Q: What does DFT-LDA give for t-Se (under uniaxial strain of -2.25% in the [11-20] direction)?
A: The calculated minimum direct band gap is 0.855 eV.
In the lab, unstrained Se (P3221) shows a smallest direct gap of 1.95 eV (at an unstated temperature).

Task: estimate the GGA-PBE result for MoVS5 (I4mm, tetragonal).
Answer: DOS near E_F (about ±0.2 eV) 0.673 states/eV per atom

Q: What does GGA-PBE give for AlGa5In2N8 (Cm, monoclinic)?
A: The CBM effective mass is 0.12 m_e.

Task: estimate the GGA-PBE result for CdSb (P63mc).
Answer: mass density 5.870 g/cm3, mean nearest-neighbour distance 2.792 Å, unit-cell parameter a 4.214 Å, unit-cell edge length c 8.616 Å and shortest interatomic distance involving Cd 2.792 Å
In experiments on CdSb (Pbca), the density is 6.92 g/cm³ (300 K).

Q: What does PBE+D3(BJ) give for Mo2WS6 (Cm, monoclinic) (+1.5% isotropic strain within the (001) plane)?
A: The d_max from W to its first coordination shell is 2.411 Å and the out-of-plane strain ε_⊥ for the (001) orientation is -0.784 %.

Q: What does r²SCAN give for anatase HfO2 (I41/amd) (remark: doubtful: it includes the strain energy of another functional's geometry)?
A: The heat of formation is -3.90 eV/atom.
When HfO2 (phase not stated) is measured, the formation enthalpy is -1147.7 kJ/mol, or -3.965 eV/atom.

Task: estimate the GGA-PBE result for Se2MoO9 (Cmmm, orthorhombic) (pressurized to 6 GPa) (remark: doubtful).
Answer: DOS near E_F (about ±0.4 eV) 0.232 states/eV per atom

Task: estimate the GGA-PBE result for HfPb3F10 (Pmmm, orthorhombic).
Answer: heat of formation -2.80 eV/atom

Q: What does GW (G0W0 from PBE) give for NaMgAs (P4/nmm) (-1% uniaxial strain along [100])?
A: The calculated E_g is 1.85 eV.

Q: What does PBE+D3(BJ) give for SnMoS4 (P-6m2) (+1% biaxial strain in the (0001) plane)?
A: The unit-cell parameter a is 3.401 Å, the unit-cell edge length c is 11.84 Å, the mass density is 4.801 g/cm3, the mean nearest-neighbour distance is 2.511 Å, the min. Mo–1NN distance is 2.465 Å and the d_max from Mo to its first coordination shell is 2.465 Å.

Q: What does PBEsol0 give for In4AlP5 (R3m) (on the lattice of In4AlAs5)?
A: The calculated minimum direct band gap is 1.525 eV.
Experimentally, Al0.2In0.8P (P63mc) has a band gap of 1.8 eV (nanostructure, 300 K, broad cathodoluminescence peak assigned to the shell).

Task: estimate the vdW-DF2 result for fcc Ru.
Answer: V/N 15.0 Å³/atom
In experiments on Ru (P63/mmc), the volume is 13.55 Å³/atom (diffraction).